Computed values

* Cs2BaCd2O4 [C2/m]: DFT-PBEsol bulk modulus 43 GPa
* LiScAuGa [F-43m]: GW (G₀W₀@r2SCAN) calculated direct band gap 1.486 eV
* Sb3GaN2As2 [Cmm2]: DFT-HSE06 volume 21.2 Å3/atom
* seifertite (SiO2): GW (G₀W₀@PBE) calculated direct band gap 8.279 eV [measured: SiO2 (P42/mnm): optical gap 8.75 eV (single crystal, 290 K, optical absorption threshold)]
* KLiF2 [R-3m]: SCAN+rVV10 enthalpy of formation -2.85 eV per atom
* GeHfO3 [R3m]: SG4 hole effective mass m_h* harmonically averaged over directions 1.372 m₀
* Ca2MgO3 [P-3m1]: DFT-PBEsol lowest optical phonon frequency at Γ (imaginary shown as negative) 162.4 cm-1
* Ba4Hf3O10 [I4/mmm], P = 2 GPa: OFR2 volume 14.9 Å3/atom
* Nb2PtNi [I4/mmm]: r2SCAN+rVV10 DOS near E_F (about ±0.2 eV) 0.698 states/eV per atom, average Fermi velocity 5.177 10⁵ m/s, intraband plasma frequency ω_p (isotropic average) 6.448 eV, ab-plane unscreened plasma frequency 6.574 eV, intraband plasma frequency ω_p (E ∥ c) 6.189 eV, ρ × λ (directional average) 7.625 10⁻¹⁶ Ω m²
* CoPdAg2In [P3m1], +2.4% biaxial strain in the (0001) plane: LDA (VWN) net magnetic moment μ 0.37 Bohr magnetons per atom
* InGaSb2 [P-4m2], +3.6% shear strain between [110] and [001]: PET-MAD-S 1.6 (machine-learned potential) lowest optical phonon frequency at Γ (imaginary shown as negative) 38.81 cm-1
* CaAu2F8 [C2/m]: r2SCAN+rVV10 mean distance between the calcium site and the 6 closest atoms 2.261 angstrom
* BeCd2S2Se [Imm2]: PET-MAD-S 1.6 (machine-learned potential) (remark: without LO-TO splitting) highest-frequency Γ mode without LO–TO splitting 519 cm-1
* VMoSi [Ima2]: DFT-HSE06 DOS near E_F (about ±0.2 eV) 0.491 states/eV per atom
* AlPS4 [I-4]: DFT-PBEsol bulk modulus 24 GPa
* Zn2SnO4 [I-42m]: LMBJ calculated direct band gap 3.067 eV
* TeO3 [R-3c], (10-10) plane strained biaxially by +1.6%, remaining dimensions unchanged: DFT (LDA) strain energy per atom 5.232 meV atom⁻¹, mean biaxial stress (tension positive) 5.020 GPa
* CsK3Au2Bi2 [Pm]: DFT-HSE06 volume 38.6 Å3/atom
* Ca2AgSn [Fm-3m]: OFR2 calculated band gap E_g 0.00 eV
* HfSeH2 [I4mm]: LDA+SOC calculated band gap E_g 0.36 eV
* NaAsH2 [Cm]: DFT (LDA) volume 15.0 Å3/atom
* SnZr3SSe7 [P3m1]: TM (remark: doubtful: it includes the strain energy of another functional's geometry) enthalpy of formation -1.19 eV per atom
* Ga7P6As [R3m]: DFT-r2SCAN density ρ 4.313 g/cc, mean nearest-neighbour distance 2.365 angstrom, unit-cell edge length a 3.876 angstrom, lattice parameter c 66.47 angstrom, mean distance between the gallium site and the 4 closest atoms 2.374 angstrom
* Ru2Ni [P-3m1], +2.4% equibiaxial strain in (0001): DFT-r2SCAN volume 13.2 Å3/atom